r2SCAN+D3(BJ) predicts that the palladium platinum sulfide PdPt3S8 (space group P-3m1, No. 164) has a formation enthalpy of -0.5 eV atom⁻¹.

GGA-PBEsol gives CGe2Si5 (space group R3m) a formation enthalpy of 0.3 eV atom⁻¹.

HSE06 hybrid DFT gives Sc2Zr2CoNiZn2 (space group I4mm) a formation enthalpy of -0.3 eV atom⁻¹.

DFT-LDA gives Ag2In intermetallic (space group R3m, No. 160) a formation enthalpy of 0.0 eV atom⁻¹.

r2SCAN meta-GGA gives Cs5RbCl2Br4 (space group C2/m, No. 12) a formation enthalpy of -2.1 eV atom⁻¹.

r2SCAN meta-GGA predicts that Ni2CuAl intermetallic (space group Pmmm, No. 47) has a formation enthalpy of -0.4 eV atom⁻¹. Experimentally, Ni2CuAl (alloy, Pm-3m) has a formation enthalpy of -155.6 kJ/mol (high-temperature direct reaction calorimetry).

r2SCAN meta-GGA predicts that the barium aluminum telluride BaAl2Te4 (space group I422, No. 97) has a formation enthalpy of -1.1 eV atom⁻¹.

optB88-vdW gives Hf3S3Se2Te (space group R3, No. 146) a formation enthalpy of -1.6 eV atom⁻¹.

r2SCAN meta-GGA predicts that Y3AuNiCuAl3 (space group P-6, No. 174) has a formation enthalpy of -0.7 eV atom⁻¹.

DFT-LDA predicts that ordered Ga0.4Al0.6N (space group R3m, No. 160) (remark: doubtful: it includes the strain energy of another functional's geometry) has a formation enthalpy of -1.4 eV atom⁻¹.

GGA-PBEsol predicts that the strontium iridium platinum nitride Sr2IrPtN2 (space group Pmmm, No. 47) has a formation enthalpy of -0.7 eV atom⁻¹.

r2SCAN+D3(BJ) predicts that ordered Mg0.5Zn0.5S0.75Te0.25 (space group Amm2, No. 38) has a formation enthalpy of -1.2 eV atom⁻¹.